Simulation summary

compound, space group, theory, result, measured
CrPd4Au, "C2/m, #12", r2SCAN, chromium 3d density of states at the Fermi energy per eV per chromium atom 1.64; palladium 4d density of states at the Fermi energy per eV per palladium atom 0.80; gold 5d density of states at the Fermi energy per eV per gold atom 0.26, -
RuPdGaAl, "Pmmm, #47", r2SCAN, real part of the dielectric function at 633 nm -0.91; imaginary part of the dielectric constant at a wavelength of 633 nm 17, -
Tl2TiCl5, Pmmm, r2SCAN+U+rVV10, formation energy from the elements -1.52 eV atom⁻¹, -
Ti4AsPN2, "P-6m2, #187", r2SCAN, DOS(E_F) 0.26 per eV per atom, -
Sc2Pd2Al, "C2/c, #15", r2SCAN, DOS(E_F) 0.59 per eV per atom, -
Mg3Rh2Ag3, "P-62m, #189", r2SCAN, Im ε_inter at ħω = 3 eV 11; Im ε_inter at ħω = 5 eV 4.0, -
SrAl2O4, P21, r2SCAN, electron effective mass at 40° from the a axis 0.43 m_0; electron effective mass along b 0.44 m_0; electron effective mass at 40° from the normal to the ab plane 0.46 m_0, -
Rb2Hg(CN)4, Fd-3m, r2SCAN+rVV10, mean atomic volume 25.6 Å^3/atom, Rb2Hg(CN)4 (R-3c): volume 24.89 Å³/atom (diffraction)